DFT results

| Formula | Symmetry | System | Theory | Remark | Result | lab value |
|---|---|---|---|---|---|---|
| Cu2InGaO4 | P-3m1 | -2.4% biaxial strain in the (0001) plane | DFT (PBE) | - | calculated E_gap 0.4 eV | - |
| ZrTaNb2N4 | P3m1 | - | SevenNet-l3i5 (machine-learned potential) | - | mean atomic volume 11 Å3/atom | - |
| Ga1 In1 Sb2 | Pmmn | at 4 GPa | DFT (PBEsol) | - | electronic DOS in a window of about ±0.2 eV centered on the Fermi energy 0.436 states/eV per atom | - |
| Nb1 S2 Se2 Sn1 | P-6m2 | at 6 GPa | DFT (PBE) | - | calculated E_gap 0.0 eV | - |
| Ta1 Te4 W1 | P-6m2 | - | rev-vdW-DF2 | - | density 9.247 g/cm3; average nearest-neighbor distance ⟨d_NN⟩ 2.770 Å; lattice parameter a 3.605 Å; c-axis length 13.97 Å; mean Te-site bond distance (CN = 3) 2.770 Å | - |
| cobalt metal (Co) | Fm-3m | - | DFT (PBEsol) | - | second-order elastic constant C12 196.2 GPa; second-order elastic constant C44 164.7 GPa; maximum atom-resolved spin moment 1.587 μ_B; isotropic Poisson ratio (VRH) 0.293; longitudinal wave speed c_L in a polycrystal 6.482 km s⁻¹; transverse wave speed c_T in a polycrystalline solid 3.505 km s⁻¹ | C12 160 GPa (298 K), C44 92 GPa (298 K), Poisson's ratio 0.337 (β (fcc), 298 K); Co (P63/mmc): longitudinal speed of sound 5.73 km/s (polycrystal), transverse speed of sound 3.04 km/s; Co (cubic close-packed (fcc), nanocrystalline, Fm-3m): ordered moment 1.8 μB (film, 21.6 nm, for Co, 300 K, SQUID magnetometry) |
| Nd2Ni3SiGe4 | Ibam | - | DFT (PBE) | - | mean atomic volume 17 Å3/atom | - |
| ZrSiO4 | P-6m2 | - | TPSS | - | calculated E_gap 5.3 eV | ZrSiO4 (body-centred tetragonal, I41/amd): band gap 6.5 eV (approximate) |
| Hf1 O8 Zr3 | P-4m2 | - | DFT-LDA | - | calculated E_gap 4.0 eV | - |
| perovskite yttrium orthochromite | - | -1% biaxial strain in the (100) plane | MACE-MPA-0+D3(BJ) (machine-learned potential) | not the ground state | mean atomic volume 11 Å3/atom | - |
| diamond cubic Si | Fd-3m | - | DFT (PBE) | without LO-TO splitting | highest-frequency Γ mode without LO–TO splitting 502 cm^-1 | highest zone-centre phonon 520 cm⁻¹ (diamond cubic, single crystal, micro-Raman) |
| Cu2 In1 Ni1 | F-43m | at 10 GPa | PET-OMat-S (machine-learned potential) | - | mean atomic volume 13 Å3/atom | - |
| Ga3 O4 | Fd-3m | - | DFT (PBEsol) | - | density 5.887 g/cm3; average nearest-neighbor distance ⟨d_NN⟩ 2.025 Å; lattice parameter a 8.511 Å; mean radius of the first coordination shell around the gallium site 2.027 Å | - |
| wurtzite indium mononitride | P63mc | - | DFT-LDA | doubtful | second-order elastic constant C44 48.98 GPa; isotropic Poisson ratio (VRH) 0.334; empirically estimated Vickers hardness 8.300 GPa; longitudinal wave speed c_L in a polycrystal 5.555 km s⁻¹; transverse wave speed c_T in a polycrystalline solid 2.775 km s⁻¹; elastic Debye temperature θ_D 375.9 K | Vickers hardness 11.2 GPa, Debye temperature 660 K (298 K); InN (P63mc): C44 55 GPa (film, grazing-incidence inelastic x-ray scattering) |
| Mo2SeTe3 | P3m1 | - | GW (G0W0 from PBEsol) | - | calculated minimum direct band gap 1.124 eV | - |
| ilmenite-type MnNiO3 | R-3 | +1.6% biaxial strain in the (0001) plane, other dimensions held | PBEsol+U | - | maximum atom-resolved spin moment 2.980 μ_B | unstrained MnNiO3 (R-3): ordered moment 2.2 μB (for Mn, neutron diffraction) |